First-principles data

Compound  Space group  Case  observed  Theory  Remark  Result
rhombohedral YSc₃Ni₄ intermetallic  R-3m  -  -  r²SCAN  -  ΔE_f -0.43 eV atom⁻¹
monoclinic Hf₅S₄Se₄Te₂  Cm  Bi-on-Se substitution (site 3 of 4), 1 in 8  -  r²SCAN+D3(BJ)  -  energy of substitution 3.04 eV
Au9Sn  C2/m  (100) surface, 4.7 Å film  -  PBEsol  -  electron work function 5.44 eV
orthorhombic Zr₆C₂O  Pnnm  -  -  HSE06  -  average DOS within approximately ±0.4 eV of the Fermi level 0.526 states/eV per atom
Ag2Cr2SiS6  C2/m  (010) surface, 15.4 Å film  -  HSE12  not the ground state  maximum site-projected spin moment 2.990 μB
tetragonal VMo intermetallic  P4/nmm  (001) face, 12.2 Å film  -  LDA  doubtful: it includes the strain energy of another functional's geometry  surface energy per unit area 3.83 J m-2
c-Hf₃N₄  -  Y-on-Hf substitution, 1 in 12  undoped Hf3N4 (I-43d): band gap 2.05 eV (soft X-ray absorption and emission spectroscopy)  PBEsol  -  calculated widest gap in the density of states around E_F 1.095 eV; calculated E_gap (HOMO-LUMO) 0.000 eV
Heusler AlFe₂Mn  Fm-3m  -  -  PBEsol  not the ground state  average DOS within approximately ±0.4 eV of the Fermi level 0.899 states/eV per atom; spin polarization near the Fermi level 70.66 %; maximum site-projected spin moment 2.176 μB
hexagonal barium strontium tantalum oxide Ba₃SrTa₂O₉  P6₃/m  neutral Ta vacancy, 30-atom cell, from the pure elements  -  r²SCAN  doubtful: the cell, or its vacuum, may be too small for this result  ΔE_f 17.86 eV
tetragonal MgTiZn intermetallic  P4/nmm  (100) face, 7.9 Å film  -  HSE06  -  electron work function 3.37 eV
HfAuAl  F-43m  -  -  HSE06  -  calculated widest gap in the density of states around E_F 0.942 eV; calculated E_gap (HOMO-LUMO) 0.942 eV
TaNb2WS8  P-6m2  Se substituting for S (site 3 of 4), 1 in 32  -  r²SCAN+D3(BJ)  -  c-axis length 24.61 Å
rhombohedral Sb₂S₂Se  R3m  As-on-Se substitution, 1 in 7  -  MACE-MPA-0 (machine-learned potential)  doubtful: it includes the strain energy of another functional's geometry  energy of substitution 0.66 eV
orthorhombic Na₂K₄PSb  Amm2  -  -  HSE06  -  calculated electronic band gap 0.87 eV
Ga3Al2P3Sb2  Cm  neutral P vacancy (site 1 of 2), 30-atom cell  -  r²SCAN  -  calculated E_gap (HOMO-LUMO) 0.000 eV
hexagonal scandium sulfide ScS  P6₃/mmc  Y-on-Sc substitution, 1 in 18  -  PBEsol  -  lattice parameter a 3.562 Å; c-axis length 6.396 Å; average distance from the dopant site to its 6 nearest neighbors 2.676 Å; change in cell volume per atom 1.167 %
monoclinic cadmium zinc telluride Cd₂ZnTe₃ (010) surface  Cc  6.7 Å film  -  WC  -  electron affinity (EA) 3.60 eV
monoclinic Cu₂MgSiS₃Se  Cm  As-on-S substitution (site 2 of 2), 1 in 12  -  r²SCAN  -  energy of substitution 2.11 eV
monoclinic Rb₂SiS₃  C2/m  K-on-Rb substitution (5-fold site), 1 in 12  -  HSE06  doubtful: it includes the strain energy of another functional's geometry  energy of substitution 0.05 eV
trigonal ScZr₃Zn₈ intermetallic  P3m1  neutral Sc on the Zr site (next to 12 Zn and 4 Zr), 36-atom cell, from the pure elements  -  r²SCAN  -  ΔE_f -0.06 eV
tetragonal MnIr₃Al₂ intermetallic  P4/mmm  neutral Mn vacancy, 24-atom cell, from the pure elements  -  SevenNet-l3i5 (machine-learned potential)  -  ΔE_f 1.16 eV
HfMn2O3  P-62c  -  -  PBEsol  -  ΔE_f -1.80 eV atom⁻¹
tetragonal ordered Hf₀.₈Ti₀.₂C  I4/m  Ta-on-Ti substitution, 1 in 4  -  optB88-vdW  -  average DOS within approximately ±0.4 eV of the Fermi level 0.144 states/eV per atom
CrRh₈ intermetallic  -  film with its surfaces parallel to the (100) planes, about 8 Å thick ({110} on the underlying cubic axes), with Co for the outermost Rh  -  PBEsol  doubtful  net spin moment 0.63 μ_B/atom